According to TPSSh, a Cd-for-Zn substitution in SnZnAsSb (I212121, orthorhombic) (1 in every 10 substituted) (remark: doubtful) has a calculated widest gap in the density of states around EF of 0.314 eV and a calculated HOMO-LUMO gap of 0.314 eV.

According to HSE06, an I-for-Te substitution (next to 1 Cd, 1 Hg and 2 Mg) in HgCdMg2Te4 (Amm2, orthorhombic) (1 in every 16 substituted) has a calculated widest gap in the density of states around EF of 1.518 eV and a calculated HOMO-LUMO gap of 0.000 eV.

At the r2SCAN+D3(BJ) level, CdZn3S2Te2 (Pm) shows a calculated widest gap in the density of states around EF of 0.902 eV and a calculated HOMO-LUMO gap of 0.902 eV.

At the r2SCAN level, a Fe-for-Si substitution in ilmenite-type ZnSiO3 (1 in every 8 substituted) (remark: doubtful) shows a calculated widest gap in the density of states around EF of 1.589 eV and a calculated HOMO-LUMO gap of 0.000 eV.

According to r2SCAN+SOC, AcHO2 (P21, monoclinic) has a calculated widest gap in the density of states around EF of 3.965 eV and a calculated HOMO-LUMO gap of 3.965 eV.

According to HSE06, Zn4Mg2Se3Te3 (Cm, monoclinic) has a calculated widest gap in the density of states around EF of 2.172 eV and a calculated HOMO-LUMO gap of 2.172 eV.

At the PBEsol+U level, a Cu-for-vanadium substitution in V2Zn3O8 (Cmce, orthorhombic) (1 in every 4 substituted) shows a calculated widest gap in the density of states around EF of 1.921 eV and a calculated HOMO-LUMO gap of 0.000 eV. In the lab, undoped V2Zn3O8 (Cmce) shows a band gap of 2.96 eV (powder, UV-vis absorption edge with integrating sphere).

According to HSE06, an In-for-Ti substitution in ramsdellite TiO2 (Pnma, orthorhombic) (1 in every 8 substituted) (remark: doubtful: the cell isn't fully relaxed) has a calculated widest gap in the density of states around EF of 2.351 eV, a calculated HOMO-LUMO gap of 1.679 eV, a net spin magnetization integrated over the cell of 1 μ_B and a maximum site-projected spin moment of 0.750 μ_B. Experimentally, undoped TiO2 (anatase, I41/amd) has a band gap of 3.3 eV (powder, UV-vis diffuse reflectance).

At the r2SCAN level, a Zr-for-Zn substitution in wurtzite-stannite ZnCu2SiS4 (1 in every 4 substituted) shows a calculated widest gap in the density of states around EF of 1.493 eV and a calculated HOMO-LUMO gap of 0.246 eV. Measurements on undoped ZnCu2SiS4 (orthorhombic, wurtzite-derived, Pmn21) find a band gap of 3.25 eV.

At the BEEF-vdW level, a Si-for-Al substitution in Al2In2P3As (Fmm2, orthorhombic) (1 in every 8 substituted) shows a calculated widest gap in the density of states around EF of 0.980 eV and a calculated HOMO-LUMO gap of 0.000 eV.

According to HSE06, Y substituting for Cd in chalcopyrite CdSiAs2 (I-42d) (1 in 8) has a calculated widest gap in the density of states around EF of 1.411 eV and a calculated HOMO-LUMO gap of 0.000 eV. Experimentally, undoped CdSiAs2 (I-42d) has a band gap of 1.6 eV.

At the r2SCAN level, a neutral Ca vacancy (site 1 of 2) in CaF2 (P-62m, hexagonal) (27-site supercell) shows a calculated widest gap in the density of states around EF of 7.534 eV and a calculated HOMO-LUMO gap of 0.000 eV. Experiment gives undoped CaF2 (Fm-3m) a band gap of 12.0 eV (approximate value).

At the HSE06 level, a neutral Fe vacancy in FePO4 (P-1, triclinic) (36-site supercell) (remark: doubtful) shows a calculated widest gap in the density of states around EF of 1.211 eV, a calculated HOMO-LUMO gap of 1.211 eV, a net spin magnetization integrated over the cell of 6 μ_B and a maximum site-projected spin moment of 4.088 μ_B.

According to SCAN+rVV10, Te substituting for Al in MgAl2O4 (Cmcm) (1 in 12) (remark: doubtful) has a calculated widest gap in the density of states around EF of 1.761 eV.

According to HSE06, P substituting for S in Mg2Zn2STe3 (Pm) (1 in 4) has a calculated widest gap in the density of states around EF of 2.353 eV and a calculated HOMO-LUMO gap of 0.000 eV.

According to HSE06, GaLiRb2F6 (R-3m, rhombohedral) has a calculated widest gap in the density of states around EF of 8.745 eV and a calculated HOMO-LUMO gap of 8.745 eV.